crystal; space group; system; functional; result; lab value
orthorhombic N2 O1 Ti2; Cmc2₁; under uniaxial strain of -1% in the [001] direction; DFT-PBE; "lattice constant a 10.11 Å; lattice constant b 6.073 Å; lattice constant c 5.408 Å; density 2.795 g/cm³; mean distance to the nearest neighbour 1.858 Å; shortest distance from N to its first shell of neighbours 1.908 Å"; -
orthorhombic bismuth antimonate; Cmmm; under uniaxial strain of +1.6% in the [010] direction; PET-MAD-S 1.6 (machine-learned potential); volume 14.5 Å³/atom; unstrained BiSbO4 (C2/c): volume = 12.86 Å³/atom (293 K, diffraction)